First-principles data

r²SCAN+U run on triclinic CuTiO3 (space group P-1) finished: theoretical smallest valence-to-conduction band separation at the same k-point = 1.40 eV
r2SCAN meta-GGA run on hexagonal Mg19SbC2ON7S2 (10-12) surface (space group P63/mmc) finished: surface formation energy = 1.24 J m⁻²
r2SCAN meta-GGA run on Pd8Pb (space group I4/mmm), (301) surface finished: work function Φ = 4.93 eV
r2SCAN meta-GGA run on hexagonal MnP (space group P63/mmc) finished: mean atomic volume = 14.1 Å3/atom; vs experiment: MnP (Pnma): volume = 12.34 Å³/atom (diffraction)
r²SCAN+rVV10 run on monoclinic SbAs (space group P2/m) finished: mean atomic volume = 26.9 Å3/atom; vs experiment: SbAs (R-3m): volume = 25.35 Å³/atom (diffraction)
r²SCAN+rVV10 run on orthorhombic BiCuSe2 (space group Pnma) finished: mean atomic volume = 24.6 Å3/atom
r2SCAN meta-GGA run on tetragonal Zr2Ga (space group I4/mcm) finished: mean atomic volume = 20.4 Å3/atom; vs experiment: volume = 20.39 Å³/atom (diffraction)
r2SCAN meta-GGA run on Co5Ga4 (space group I4/mmm) finished: mean atomic volume = 11.7 Å3/atom